Calculations on Sr3AlAs3 [Cmce] (-1.5% uniaxial strain along [100]) with r2SCAN meta-GGA yield a maximum distance from Sr to its first-shell neighbors of 3.619 Å and an average lateral strain of 0.355 %.
Calculations on CdHg2Te3 [#8] with PET-OMAD-S (machine-learned potential) (remark: without LO-TO splitting) yield a highest Γ-point phonon frequency of 150 cm^-1.
Calculations on Cs2CdSnBr5Cl [#38] with DFT (PBEsol) yield an a-axis lattice constant of 5.691 Å, a b lattice parameter of 11.22 Å, a length of lattice vector c of 10.93 Å, a density ρ of 4.436 g cm⁻³, an average distance from each atom to its closest neighbor of 2.951 Å and a min. Cl–1NN distance of 2.587 Å.
Calculations on YAg [#63] (cell parameters taken from CaAg) with DFT (PBE) yield a calculated band gap Eg of 0.00 eV. When unstrained YAg (B2 (CsCl type), Pm-3m) is measured, the band gap is 0 eV (a metal, no gap).
With HSE06 hybrid DFT, we obtain for In2GaAlN4 [#1] (P1 configuration, 56% heteroatomic pairs) a calculated band gap Eg of 1.66 eV.
Calculations on CaTaNbO6 [#216] with DFT (PBE) yield an average volume per atom of 13.8 A^3/atom.
Calculations on Cu2InAlO4 [#10] with revTPSS yield a mh* (harmonic average over directions) of 1.109 m₀.
Calculations on ordered In0.6Al0.4As [#44] with HSEsol yield a calculated Eg^dir of 1.200 eV.
With GFN1-xTB (tight binding), we obtain for Si7C [#215] (+1.6% (111) biaxial strain, out-of-plane dimension fixed) a density of states within about 0.2 eV of the Fermi energy of 0.137 states/eV per atom, an E(ε) − E(0) of 7.305 meV per atom and an avg. in-plane stress (+ = tension) of 3.748 GPa.
Calculations on 21R-silicon carbide with Vashishta (force field) yield a structural energy difference relative to the P63mc form of -2.59 meV per atom.
With DFT (PBEsol), we obtain for GaAlSe3 [R-3] an enthalpy of formation of -0.61 eV atom⁻¹.
Calculations on ordered SnS1.25Se0.75 [#160] with DFT-LDA yield a calculated band gap Eg of 0.51 eV. In the lab, SnS1.25Se0.75 (alloy, P-3m1) shows an optical gap of 1.71 eV (300 K, piezoreflectance).
With DFT (PBEsol), we obtain for Al3PAsSb [P3m1] a C33 of 135.0 GPa, a C44 of 31.44 GPa, a ν (Hill average) of 0.273, an estimated Vickers hardness (empirical correlation) of 5.485 GPa, an aggregate compressional wave velocity VP of 5.720 km s⁻¹ and a transverse elastic wave velocity in the polycrystal of 3.199 km s⁻¹.
With MACE-MPA-0+D3(BJ) (machine-learned potential), we obtain for WSSe [#187] (P-6m2 configuration, 5% heteroatomic pairs) an average volume per atom of 19.1 A^3/atom.
With PET-OMat-S (machine-learned potential), we obtain for m-hafnia an average volume per atom of 11.7 A^3/atom. Experimentally, it has a volume of 11.53 Å³/atom (diffraction).
Calculations on Ca3Al [#225] with revTPSS yield a density of states within about 0.2 eV of the Fermi energy of 0.716 states/eV per atom and an average vF of 3.981 10⁵ m/s.
Calculations on Ca2FeSbO6 [#11] (at p = 4.5 GPa) with DFT (PBE) (remark: not the ground state) yield a net magnetization of 0.44 μ_B/atom.
Calculations on HfZr2Ta3N6 [#25] (+1% (010) biaxial strain) with DFT (PBEsol) yield a calculated band gap Eg of 0.00 eV.
Calculations on zinc-blende ZnO with HSE06 hybrid DFT yield a calculated band gap Eg of 2.45 eV. As measured, it has a band gap of 3.27 eV (zinc blende).
With DFT (PBEsol), we obtain for vanadium monoselenide [#63] (at p = 2 GPa) an a-axis lattice constant of 3.752 Å, a b lattice parameter of 5.874 Å, a length of lattice vector c of 5.940 Å, a density ρ of 6.591 g cm⁻³, an average distance from each atom to its closest neighbor of 2.536 Å and a min. V–1NN distance of 2.536 Å.
With DFT (PBE), we obtain for Ga2Al2As3Bi [#6] (+1% uniaxial deformation along [100]) an average volume per atom of 26.1 A^3/atom.
With DFT-LDA, we obtain for Ta2NbSi6 [#21] (-1.5% (001) biaxial strain) a density of states within about 0.2 eV of the Fermi energy of 0.384 states/eV per atom.
Calculations on an ultrathin sheet of WMo2S6 (isotropic in-plane strain of +1.6%) with DFT (PBEsol) yield an average distance from each atom to its closest neighbor of 2.403 Å, a z_max − z_min of the atomic positions of 3.092 Å, a min. Mo–1NN distance of 2.401 Å and a maximum distance from Mo to its first-shell neighbors of 2.413 Å.
With PET-OMat-S (machine-learned potential), we obtain for TaVO5 [#11] (+1% [100] uniaxial strain, lateral dimensions fixed) an E(ε) − E(0) of 0.699 meV per atom and a longitudinal stress in uniaxial tension (+) or compression (−) of 1.571 GPa.
With EAM (force field), we obtain for Ti2CuAl [#47] (remark: doubtful: it relaxed to a cell whose proportions differ from the given one's by over 8%) a compression modulus of 102 GPa.
With PBE+D3(BJ), we obtain for HfSnS4 [#12] a mean Hf-site bond distance (CN = 6) of 2.558 Å.
Calculations on Pb8S6SeTe [#166] with PET-OMAD-S (machine-learned potential) yield a C44 of 44.53 GPa, a ν (Hill average) of 0.288, an aggregate compressional wave velocity VP of 3.273 km s⁻¹, a transverse elastic wave velocity in the polycrystal of 1.786 km s⁻¹ and an elastic Debye temperature θD of 197.9 K.
With HSE06@PBE, we obtain for ordered In0.5Ga0.5Se [#186] (-1.5% (0001) biaxial strain) a calculated band gap Eg of 1.43 eV.
With DFT (PBEsol), we obtain for AuScZn2 [#225] an average volume per atom of 15.8 A^3/atom.
With HSE06@PBE, we obtain for Pb2SSe [R-3m] a calculated band gap Eg of 0.81 eV. In the lab, PbS0.5Se0.5 (alloy, Fm-3m) shows a band gap of 0.33 eV (300 K).
With rev-vdW-DF2, we obtain for rock-salt VC [Fm-3m] (-2% biaxial strain in the (001) plane) a lowest optical-branch frequency at the BZ center (negative for an imaginary mode) of 526.9 cm^-1.
Calculations on PtIrNiAl [#160] with DFT (PBE) yield a density ρ of 14.01 g cm⁻³, an average distance from each atom to its closest neighbor of 2.486 Å, an a-axis lattice constant of 4.318 Å, a length of lattice vector c of 20.82 Å and an average Pt-site bond length (first coordination sphere) of 2.802 Å.